Formula & Space group & System & observed & Theory & Calculated band gap [eV] \\
\hline
TaSi$_2$ & I4/mmm & at the lattice parameters of WSi$_2$ & unstrained TaSi2 (P6422): band gap 0 eV (a metal, no gap) & PBE & 0.00 \\
NbS$_2$ & - & free-standing 2D crystal, +3% in-plane biaxial strain & - & r²SCAN & 0.00 \\
ordered W$_{0.25}$Mo$_{0.75}$N & P6$_3$mc & (0001)-plane biaxial strain: +2% & - & LDA & 0.00 \\
Nb$_3$Br$_8$ & R$\bar{3}$m & (0001)-plane biaxial strain: +2% & unstrained Nb3Br8 (layer-dimerized low-temperature phase, R-3m): optical gap 0.37 eV (single crystal, FTIR transmission spectroscopy) & HSEsol & 0.18 \\